Calculated properties

Crystal, Symmetry, System, lab value, Method, Remark, Mean atomic volume [A^3/atom]
Al₂O₆ScY, "I4̄2m, #121", -, -, SevenNet-l3i5 (machine-learned potential), -, 10.0
LaHg2, P6/mmm, -3% biaxial strain in the (0001) plane, unstrained LaHg2 (P6/mmm): volume 25.83 Å³/atom (diffraction), r²SCAN, -, 26.3
AsNb₄P₃, "C2, #5", -1% equibiaxial strain in (010), -, GGA-PBEsol, -, 15.8
Pb₄SSnTe₄, "R3m, #160", -, -, DFT-LDA, -, 30.8
GeRh, "Pm3̄m, #221", -, GeRh (Pnma): volume 15.01 Å³/atom (diffraction), GGA-PBE, -, 14.6
AgCuPd₂, "Fm3̄m, #225", -, -, PET-OMat-S (machine-learned potential), -, 15.2
FePd, R-3m, spins ferromagnetic, -, GGA-PBE, -, 14.0
Ba₂STe, "R3̄m, #166", -, -, GGA-PBEsol, -, 36.6
Hg₂SSe, "Cc, #9", -, -, PET-OMat-S+D3(BJ) (machine-learned potential), -, 27.7
Cu₂LaSn₂, "P4/nmm, #129", under uniaxial strain of +3% in the [001] direction, unstrained Cu2LaSn2 (P4/nmm): volume 20.94 Å³/atom (diffraction), GGA-PBE, -, 22.1
FeRu, "Fd3̄m, #227", -, -, GGA-PBEsol, not the ground state, 12.2
CdGa₂O₄ spinel, -, under uniaxial strain of -2% in the [110] direction, -, GFN1-xTB (tight binding), -, 12.2
AuMg₂Ni, "P4/mmm, #123", -, -, GGA-PBE, -, 16.2
1T-Se₂Ti, -, at p = 2 GPa, Se2Ti (P-3m1) at ambient pressure: volume 21.80 Å³/atom (diffraction), GFN1-xTB (tight binding), doubtful: it relaxed to a cell whose proportions differ from the given one's by over 8%, 18.8
C₈Si₇Sn, "P3m1, #156", -1.2% equibiaxial strain in (0001), -, r²SCAN, -, 10.8
Mo6PbS8, R-3, +3% biaxial strain in the (0001) plane, unstrained Mo6PbS8 (R-3): volume 18.63 Å³/atom (diffraction), GFN1-xTB (tight binding), -, 20.8